Calculations on Ir3Se8 (space group R-3) with PET-OMAD-S (machine-learned potential) yield a V/N of 19 Å3/atom.
Calculations on rhombohedral Pd3 Si2 (space group R-3m) ((0001) biaxial strain, ε = +1.2%) with PBEsol yield a V/N of 14 Å3/atom.
Calculations on tetragonal Ba4 C2 Cu1 Li1 O10 (space group I-42m) (under uniaxial strain of +0.75% in the [100] direction) with PET-OMAD-S+D3(BJ) (machine-learned potential) yield a V/N of 13 Å3/atom.
Calculations on LaH2Br (space group R-3m) (at 4.5 GPa) with r²SCAN+D3(BJ) yield a V/N of 17 Å3/atom.
With PBEsol, we obtain for triclinic Al2 Be2 N1 P5 Si2 (space group P1) (under uniaxial strain of -1.2% in the [100] direction) a V/N of 16 Å3/atom.
Calculations on cubic dicalcium silicide (space group Fm-3m) with LDA yield a V/N of 29 Å3/atom.
Calculations on orthorhombic Ag1 Al3 Ti2 (space group Cmmm) with HSE06 yield a V/N of 16 Å3/atom.
With rVV10, we obtain for rhombohedral GST124 (space group R3m) (under uniaxial strain of +3% in the [11-20] direction) a V/N of 34 Å3/atom.
Calculations on hexagonal Ce1 Pt5 (space group P6/mmm) with WC yield a V/N of 18 Å3/atom. As measured, it has a volume of 18.19 Å³/atom (diffraction).
Calculations on Be3ZnSeTe3 (space group Pm) with HSE06 yield a V/N of 23 Å3/atom.
Calculations on tetragonal Mg1 O5 Zn4 (space group I-4m2) with r²SCAN+rVV10 yield a V/N of 12 Å3/atom.
With PBEsol, we obtain for rhombohedral Al2 Ga3 P2 Sb3 (space group R3m) a V/N of 25 Å3/atom.